Calculated properties

cubic Pb2LiO6I (Fm-3m, no. 225), biaxially strained by +3% in the (111) plane, cell otherwise fixed; GGA-PBE; electron effective mass 0.90 m_e
trigonal NbTaCN (P3m1, no. 156); PET-OMat-S (machine-learned potential); volume 11 Å³/atom
monoclinic ordered Sc0.5Al0.5N (C2/m, no. 12); HSEsol (remark: doubtful: it includes the strain energy of another functional's geometry); energy relative to the Cm order -16.37 meV/atom
tetragonal ordered BaSe0.5S0.5 (P4/mmm, no. 123), ε_biax = +3.6% in the (001) plane; GGA-PBEsol; lattice constant a 4.733 Å; lattice constant c 6.396 Å; density 4.470 g/cm³; mean distance to the nearest neighbour 3.198 Å; shortest distance from S to its first shell of neighbours 3.198 Å; longest distance from S to its first shell of neighbours 3.347 Å
orthorhombic Ni2FeMn (Pmmm, no. 47), ε_biax = +0.8% in the (001) plane; SevenNet-0 (machine-learned potential) (remark: not the ground state); energy relative to the unstrained cell 1.145 meV/atom; mean in-plane stress, positive in tension 1.944 GPa
InAlP2 (P-6m2); GGA-PBEsol; calculated band gap 0.0 eV [experiment: In0.5Al0.5P (zincblende random alloy, F-43m): smallest direct gap 2.6 eV (film, low-temperature optical absorption)]
orthorhombic Sb2Se3 (antimony(III) selenide) (Pnma, no. 62), ε_biax = +1% in the (100) plane; DFT-LDA (remark: doubtful); electron effective mass 0.30 m_e [experiment: unstrained Sb2Se3 (Pnma): electron mass 2.2 m_e]
monoclinic Ni3PdSi4 (Pm, no. 6), biaxially strained by +1.5% in the (001) plane, cell otherwise fixed; r2SCAN meta-GGA; density of states within about 0.2 eV of the Fermi level 0.248 states/eV per atom
monoclinic ordered InAs0.625Sb0.375 (Pm, no. 6), ε_biax = -1.5% in the (100) plane; PET-OMat-S (machine-learned potential); volume 32 Å³/atom
monoclinic ordered Ge0.125Si0.875 (Pm, no. 6), uniaxially strained by -1.2% along [001]; r2SCAN meta-GGA; lattice constant a 6.371 Å; lattice constant b 3.860 Å; lattice constant c 6.582 Å; density 2.762 g/cm³; mean distance to the nearest neighbour 2.344 Å; shortest distance from Ge to its first shell of neighbours 2.377 Å
monoclinic GaAsP2Se6 (P21, no. 4), ε_biax = +1% in the (100) plane; PBE0@PBE; calculated smallest direct gap 1.700 eV
orthorhombic VMoTiN3 (Imm2, no. 44), at 6 gigapascals; MACE-MPA-0 (machine-learned potential); volume 9 Å³/atom
rhombohedral BiPbAg2Ca4 (R-3m, no. 166); GGA-PBE; density of states within about 0.2 eV of the Fermi level 0.286 states/eV per atom
trigonal Mo3WHf2N6 (P3m1, no. 156), uniaxially strained by +0.8% along [0001]; r2SCAN meta-GGA; density of states within about 0.4 eV of the Fermi level 0.386 states/eV per atom; energy relative to the unstrained cell 1.210 meV/atom; uniaxial stress, positive in tension 4.746 GPa
cubic TiSiO4 (titanium orthosilicate) (F-43m, no. 216), at 1.5 gigapascals; GGA-PBEsol; lattice constant a 7.875 Å; density 1.903 g/cm³; mean distance to the nearest neighbour 1.649 Å; shortest distance from Ti to its first shell of neighbours 1.790 Å; longest distance from Ti to its first shell of neighbours 1.790 Å; change in volume -1.253 %
trigonal SrAs2O6 (P-31m, no. 162); GGA-PBE; electron effective mass 0.46 m_e
θ-aluminium oxide, uniaxially strained by -1.2% along [001]; DFT-LDA; calculated band gap 4.5 eV [experiment: unstrained Al2O3 (θ, C2/m): band gap 7.4 eV]
Ba2SrTi3O9 (Cmmm), -1.5% biaxial strain in the (001) plane; GGA-PBEsol (remark: doubtful); hole mass (harmonic mean over directions) 1.214 m_e
Bi2O2Te (R3m), at 8 GPa; optB88-vdW; calculated smallest direct gap 0.559 eV
monoclinic SnGeSi4O12 (C2, no. 5), at 8 gigapascals; HSE06@PBE; calculated band gap 5.7 eV
trigonal Zn5MgS6 (P3m1, no. 156); GGA-PBE (remark: doubtful: it includes the strain energy of another functional's geometry); formation energy -0.9 eV/atom
rhombohedral Nb2CSi (R-3m, no. 166); r2SCAN meta-GGA; density 6.610 g/cm³; mean distance to the nearest neighbour 2.327 Å; lattice constant a 3.206 Å; lattice constant c 19.13 Å; mean distance from the Nb site to its 3 nearest neighbours 2.191 Å
Cu2PbGeS4 (I-4), -1.2% biaxial strain in the (001) plane; HSE06 hybrid DFT; calculated smallest direct gap 2.076 eV [experiment: unstrained Cu2PbGeS4 (P31): smallest direct gap 1.78 eV (powder, diffuse reflectance)]
ilmenite-type NiMnO3; GGA-PBEsol; magnetic moment 0.2 μB/atom [experiment: saturation moment per atom 0.088 μB (298 K, room temperature, not ground state)]